titanium(II) chloride (space group Fmm2), Nb_Ti, substituted fraction x = 1/12 by HSE06+D3(BJ) => calculated widest gap in the density of states around E_F 1.175 eV, calculated ε(lowest unoccupied) − ε(highest occupied) 0.000 eV
CdZn3S2Se2 (space group Amm2), As_S (next to 2 Cd and 2 Zn), doped with 25% arsenic by hybrid DFT (HSE06) => calculated ε(lowest unoccupied) − ε(highest occupied) 0.000 eV
Au2Al (space group Cmc21), (010) surface, 17.7 Å film by DFT (r2SCAN) => surface energy γ 1.21 J/m²
AgCu2PSe4 (space group I-42m) by DFT (PBEsol) => Hill-averaged shear modulus G_H 20.63 GPa, Hill-averaged Young's modulus 56.35 GPa, second-order elastic constant C11 91.91 GPa, second-order elastic constant C12 64.53 GPa, second-order elastic constant C13 60.40 GPa, second-order elastic constant C33 79.14 GPa
ZrTa2Ir9 (space group P4/mmm), neutral Ir_Ta, simulation box of 24 atoms by DFT (r2SCAN) => average outward movement of the atoms coordinating the defect site -0.018 Å, greatest distance moved by any host atom 0.030 Å
(100) In2Al3P2As3 surface (space group C2), 4.5 Å slab by HISS => calculated lowest direct bandgap 1.112 eV
Co5Ni3Si4 (space group Pm), As_Si (site 4 of 4), substituted fraction x = 1/8 by DFT (r2SCAN) => density of states within about 0.4 eV of the Fermi energy 0.754 states/eV per atom
Bi2Te3 (space group R3m), sheet, 2 layers by HISS => calculated VBM–CBM gap 1.14 eV [experiment: Bi2Te3 (rhombohedral tetradymite, R-3m): band gap = 0.14 eV (film, 10 layers, 300 K, ARPES)]
Fe2TlS2 (space group I4/mmm), neutral S_Tl, simulation box of 25 atoms by DFT (r2SCAN) => average outward movement of the atoms coordinating the defect site -0.118 Å, greatest distance moved by any host atom 0.687 Å
NaCl-type neptunium phosphide, Nb_Np, substituted fraction x = 1/16 by DFT-LDA => density of states within about 0.4 eV of the Fermi energy 2.874 states/eV per atom, spin polarisation in the vicinity of the Fermi level 79.35 %, total magnetization of the cell 51.38 μB, maximum atom-resolved spin moment 3.024 μB
LuLaO2 (space group R-3m) by WC => calculated VBM–CBM gap 0.00 eV
Mn3Ir (space group Pm-3m), (111) surface, 8.2 Å film by PBEsol+SOC (remark: doubtful: the cells may be in different spin or electronic states, so their differences needn't come from the stated change) => total magnetic moment per atom 0.08 Bohr magnetons per atom
Pd7Cu2 (space group C2/m) by PET-OMAD-S (machine-learned potential) => Hill-averaged shear modulus G_H 50.16 GPa, Hill-averaged Young's modulus 137.8 GPa, Poisson's ratio ν_H in the Hill approximation 0.373, v_L (polycrystal) 4.628 km s⁻¹, v_t (polycrystal) 2.081 km s⁻¹, elastic Debye temperature θ_D 290.7 K
LaCu2SnSb, (110) slab, ~9 Å slab cut parallel to the {100} planes of the tetragonal parent structure by BLYP => workfunction 3.32 eV
cadmium diarsenide (space group I4_122), W_Cd, substituted fraction x = 1/8 by hybrid DFT (HSE06) => calculated ε(lowest unoccupied) − ε(highest occupied) 0.085 eV, total magnetization of the cell 2 μB, maximum atom-resolved spin moment 1.366 μB
WMo4S8Se2 (space group Cm) by r2SCAN+rVV10 => calculated widest gap in the density of states around E_F 0.537 eV, calculated ε(lowest unoccupied) − ε(highest occupied) 0.537 eV